Computed values

cubic Cs1 I3 Tl1 in Pm3̄m by DFT-PBE => ν (Hill average) 0.349, isotropic aggregate V_P 2.009 km s⁻¹, isotropic aggregate V_S 0.967 km s⁻¹, elastic Debye temperature θ_D 87.97 K
CsCl-type PdCu by DFT-PBEsol => ν (Hill average) 0.371
cubic perovskite SrZrO₃ by DFT-r2SCAN => ν (Hill average) 0.254, isotropic aggregate V_P 7.513 km s⁻¹, isotropic aggregate V_S 4.312 km s⁻¹, elastic Debye temperature θ_D 587.5 K [observed: SrZrO3 (Pnma): Poisson's ratio = 0.25]
cubic SrMoO₃ by DFT-r2SCAN => ν (Hill average) 0.305, isotropic aggregate V_P 7.227 km s⁻¹, isotropic aggregate V_S 3.824 km s⁻¹, elastic Debye temperature θ_D 547.5 K [observed: Debye temperature = 510 K (polycrystal, 89% dense, from elastic constants, ultrasonic pulse-echo sound speeds)]
cubic O2 Ti1 in Fd3̄m by DFT-r2SCAN => ν (Hill average) 0.224, isotropic aggregate V_P 7.854 km s⁻¹, isotropic aggregate V_S 4.682 km s⁻¹, elastic Debye temperature θ_D 669.6 K [observed: O2 Ti1 (rutile, P42/mnm): Poisson's ratio = 0.27 (ceramic, fully dense), longitudinal speed of sound = 9.2 km/s (single crystal, 298 K, Hill average from single-crystal constants, Brillouin scattering), transverse speed of sound = 5.14 km/s (polycrystal), Debye temperature = 758 K (single crystal, calorimetric, low-temperature limit, helium range)]
cubic Ag3 Pt1 in Pm3̄m by DFT-PBEsol => ν (Hill average) 0.370, isotropic aggregate V_P 3.970 km s⁻¹, isotropic aggregate V_S 1.801 km s⁻¹, elastic Debye temperature θ_D 239.3 K
Sn3Si5 in P-43m by DFT-r2SCAN => ν (Hill average) 0.228, H_V (empirical estimate) 7.092 GPa, isotropic aggregate V_P 5.710 km s⁻¹, isotropic aggregate V_S 3.389 km s⁻¹, elastic Debye temperature θ_D 381.1 K
B2 CaPd by DFT-PBE => ν (Hill average) 0.333, isotropic aggregate V_P 3.888 km s⁻¹, isotropic aggregate V_S 1.946 km s⁻¹, elastic Debye temperature θ_D 231.3 K